{"formula": "BN", "sg": "P-6m2", "xc": "rev-vdW-DF2", "remark": "without LO-TO splitting", "ω_max(Γ) [cm⁻¹]": 1348, "expt.": "BN (hexagonal, AA' stacking, P63/mmc): highest zone-centre phonon 1366 cm⁻¹ (Raman spectroscopy)"}
{"formula": "GeSnSTe", "sg": "P4/mmm", "xc": "DFT-PBE", "remark": "without LO-TO splitting", "ω_max(Γ) [cm⁻¹]": 121}
{"formula": "In2GaP3", "sg": "Imm2", "case": "-1.6% uniaxial strain along [010]", "xc": "DFT-PBEsol", "remark": "without LO-TO splitting", "ω_max(Γ) [cm⁻¹]": 366}
{"formula": "TaSbO5", "sg": "I4mm", "xc": "SevenNet-0 (machine-learned potential)", "remark": "without LO-TO splitting", "ω_max(Γ) [cm⁻¹]": 996}
{"formula": "GeSO3", "sg": "P21/m", "xc": "DFT (LDA)", "remark": "doubtful: it relaxed to a cell whose proportions differ from the given one's by over 8%; without LO-TO splitting", "ω_max(Γ) [cm⁻¹]": 900}
{"formula": "Ca2CdSnCl8", "sg": "P4mm", "xc": "PET-MAD-S 1.6+D3(BJ) (machine-learned potential)", "remark": "without LO-TO splitting", "ω_max(Γ) [cm⁻¹]": 326}
{"formula": "Ba2AgSb", "sg": "Fm-3m", "case": "-1% biaxial strain in the (110) plane", "xc": "DFT-PBE", "remark": "without LO-TO splitting", "ω_max(Γ) [cm⁻¹]": 93}
{"formula": "ordered InTe0.5Se0.5", "sg": "R3m", "xc": "DFT (LDA)", "remark": "without LO-TO splitting", "ω_max(Γ) [cm⁻¹]": 214}
{"formula": "Ga2CS", "sg": "P3m1", "case": "+3% biaxial strain in the (0001) plane, other dimensions held", "xc": "PET-OMAD-S (machine-learned potential)", "remark": "without LO-TO splitting", "ω_max(Γ) [cm⁻¹]": 606}
{"formula": "CuPt-ordered InP0.5As0.5", "xc": "GFN1-xTB (tight binding)", "remark": "without LO-TO splitting", "ω_max(Γ) [cm⁻¹]": 326}
{"formula": "Si5CGe4", "sg": "Imm2", "case": "+1.5% biaxial strain in the (001) plane, other dimensions held", "xc": "MACE-MPA-0 (machine-learned potential)", "remark": "without LO-TO splitting", "ω_max(Γ) [cm⁻¹]": 491}
{"formula": "CsBiNb2O7", "sg": "P4/mmm", "xc": "MACE-MPA-0 (machine-learned potential)", "remark": "without LO-TO splitting", "ω_max(Γ) [cm⁻¹]": 874}